crystal	symmetry	system	measured	functional	VBM depth below vacuum [eV]
BaCu2S2	Pnma	(001) surface, 20.4 Å film	-	PBEsol	2.83
(100) SrMg2O3 surface	Immm	6.7-Å-thick slab	-	PBEsol	4.46
(110) Pb4SnS5 surface	I4/m	6.6-Å-thick slab	-	HISS	4.62
InGaSSe	-	Mg at the Ga position (Mg_Ga) in a sheet, sublattice concentration 1/9	-	SOGGA	5.66
Ga3AlSeTe5	Cm	(010) surface, 6.2 Å film	-	PBEsol	5.14
K2Na2ThO4	C2/m	(001) surface, 21.3 Å film	-	r²SCAN+D3(BJ)-ATM	2.81
(010) double perovskite In2MnNiO6 surface	-	8.0-Å-thick slab	-	PBEsol+U	6.28
(11-20) AlGeO3 surface	P-31m	9.7-Å-thick slab	-	LDA	7.79
(100) ScTaCo2Bi2 surface	Pmn21	8.6-Å-thick slab	-	r²SCAN	4.17
(010) Sb2Se3 surface	P21/m	4.0-Å-thick slab	Sb2Se3 (orthorhombic, Pbnm setting, Pnma): ionisation energy 5.13 eV ((100) face, XPS valence band edge and secondary electron cut-off)	HSE06	5.80
(110) RbK2H2F surface	I4/mmm	11.2-Å-thick slab	-	PBEsol	3.58
(010) TlGeI3 surface	Pnma	4.3-Å-thick slab	-	HSE06	6.37
GeBi2Se4	R-3m	two-dimensional crystal, 1-layer	-	LDA	5.81
NiRe2O8	P-3m1	two-dimensional crystal, 1-layer	-	rVV10	7.82
(001) AuAlS2 surface	C2/c	8.8-Å-thick slab	-	HSE06	6.30
(110) Cs2RuCl6 surface	Fm-3m	14.3-Å-thick slab	-	r²SCAN	5.96